Calculated properties

With DFT (LDA), we obtain for ordered PbGe0.5Sn0.5 (P-4m2) a volume of 32.2 Å³ per atom.
Calculations on HfScN2 (P4/mmm) (1 + 1 superlattice) with SevenNet-l3i5 (machine-learned potential) yield a volume of 11.5 Å³ per atom.
With DFT-PBE, we obtain for titanium tin oxide (TiSnO4) (Cmmm) (superlattice period 1 + 1) a volume of 11.6 Å³ per atom.
With DFT-PBEsol, we obtain for Ga4P2AsSb (I-4) a volume of 22.6 Å³ per atom.
With PET-OMAD-S+D3(BJ) (machine-learned potential), we obtain for ordered Ga0.5Al0.5N (P3m1) a volume of 10.7 Å³ per atom.
Calculations on GaBNAs (P3m1) with DFT-PBEsol yield a volume of 12.7 Å³ per atom.
With SevenNet-0 (machine-learned potential), we obtain for Zr3Nb3Hg2 intermetallic (R-3) (superlattice period 2 + 2) a volume of 20.4 Å³ per atom.
Calculations on Pt2Pd3 (Immm) with EAM (force field) yield a volume of 14.7 Å³ per atom.
Calculations on HCdOCl (P6_3mc) with DFT-r2SCAN yield a volume of 15.2 Å³ per atom. As measured, it has a volume of 14.87 Å³/atom (diffraction).
With DFT-PBE, we obtain for YScIn intermetallic (P3m1) (superlattice period 2 + 2) a volume of 25.8 Å³ per atom.
Calculations on Ba2F2BrCl (P4mm) (superlattice period 1 + 1) with revPBE yield a volume of 26.6 Å³ per atom.
With SevenNet-0+D3(BJ) (machine-learned potential), we obtain for ordered Mg0.5Hg0.5Te (P3m1) a volume of 34.1 Å³ per atom.
With EAM (force field), we obtain for FeCoNi intermetallic (I4mm) a volume of 11.2 Å³ per atom.
With DFT-PBEsol, we obtain for zirconium titanium niobium nitride (ZrTiNbN3) (P3m1) a volume of 10.5 Å³ per atom.
With DFT-r2SCAN, we obtain for Al4PAs2Sb (Amm2) a volume of 23.8 Å³ per atom.
With PET-OMat-S (machine-learned potential), we obtain for AlW2 intermetallic (Fmmm) a volume of 15.8 Å³ per atom.
With DFT-PBEsol, we obtain for Fe4Sb2TeSe (P-6m2) (superlattice period 1 + 1) a volume of 16.3 Å³ per atom.
Calculations on ordered Ta0.5Nb0.5Re (C2/m) with DFT-PBE yield a volume of 16.4 Å³ per atom.
Calculations on zincblende aluminum monophosphide with MACE-MPA-0+D3(BJ) (machine-learned potential) yield a volume of 20.1 Å³ per atom.
With RPBE, we obtain for ordered In0.5Sc0.5N (P3m1) a volume of 15.7 Å³ per atom.
Calculations on lutetium iridium boride (LuIr3B2) (P6/mmm) with DFT-PBEsol yield a volume of 13.0 Å³ per atom.
Calculations on manganese iron germanide (Mn3Fe3Ge2) (P-6m2) with DFT-PBEsol yield a volume of 11.4 Å³ per atom.
With DFT-PBE, we obtain for LiBiS2 (P4/mmm) a volume of 21.9 Å³ per atom.
With WC, we obtain for scandium indium gallium oxide (ScInGa2O6) (P-3m1) (superlattice period 1 + 1) a volume of 11.5 Å³ per atom.